{"compound": "monoclinic HfO6Zr2", "space_group": "C2, no. 5", "system": "-2.4% uniaxial strain along [100]", "method": "GGA-PBE", "V/N [Å3/atom]": 25.2}
{"compound": "monoclinic C5NbTa2W2", "space_group": "C2/m, no. 12", "method": "r²SCAN", "V/N [Å3/atom]": 10.9}
{"compound": "high-temperature clinoenstatite (magnesium metasilicate)", "system": "-0.75% biaxial strain in the (001) plane", "method": "PET-OMat-S (machine-learned potential)", "V/N [Å3/atom]": 11.1, "experiment": "unstrained MgSiO3 (Pbca): volume 10.41 Å³/atom (diffraction)"}
{"compound": "rhombohedral AlIrNiRh", "space_group": "R3m, no. 160", "method": "SevenNet-l3i5 (machine-learned potential)", "V/N [Å3/atom]": 13.5}